Computed values

| Crystal | Space group | System | Functional | Remark | Highest Γ-point phonon frequency [cm⁻¹] | observed |
|---|---|---|---|---|---|---|
| CsMn2P2 | I4/mmm | - | PBEsol | doubtful: the run may have ended in a false, metastable or unconverged electronic or spin state; without LO-TO splitting | 386 | - |
| NiSi2 | Fm-3m | - | PBEsol | without LO-TO splitting | 335 | - |
| Ta6TiSiC4 | P-6m2 | - | MACE-MPA-0 (machine-learned potential) | without LO-TO splitting | 591 | - |
| Sn3SiGe4 | P3m1 | -1% (11-20) biaxial strain | PBE | without LO-TO splitting | 351 | - |
| BaHg | Pm-3m | -1% (001) biaxial strain | PBE | without LO-TO splitting | 69 | - |
| PbZnTe2 | P-4m2 | - | PBEsol | without LO-TO splitting | 158 | - |
| AgBF4 | Cmcm | - | PBE | without LO-TO splitting | 1024 | - |
| KPS3 | C2/m | - | PET-OMat-S (machine-learned potential) | without LO-TO splitting | 636 | - |
| Pt2InSb | P21/m | - | PET-OMat-S (machine-learned potential) | without LO-TO splitting | 164 | - |
| LiBeAs | P4/nmm | +1.5% biaxial strain in the (110) plane | PBE | without LO-TO splitting | 550 | - |
| MgO | P42/mnm | - | PBEsol | without LO-TO splitting | 608 | MgO (rocksalt, Fm-3m): highest zone-centre phonon 396 cm⁻¹ (single crystal, 300 K, infrared spectroscopic ellipsometry) |
| CdBi2 | I4122 | - | PBEsol | without LO-TO splitting | 139 | - |
| TaWCo6 | P-6m2 | - | MACE-MPA-0 (machine-learned potential) | without LO-TO splitting | 266 | - |
| CsCl-type YRh | - | -0.75% axial strain in the [001] direction | PBEsol | without LO-TO splitting | 147 | - |
| wurtzite SiC | - | +0.75% (0001) biaxial strain | PET-OMat-S (machine-learned potential) | without LO-TO splitting | 798 | unstrained SiC (3-layer polytype, F-43m): highest zone-centre phonon 795 cm⁻¹ (Raman) |
| ZnSnN2 | R3m | - | PBEsol | without LO-TO splitting | 622 | - |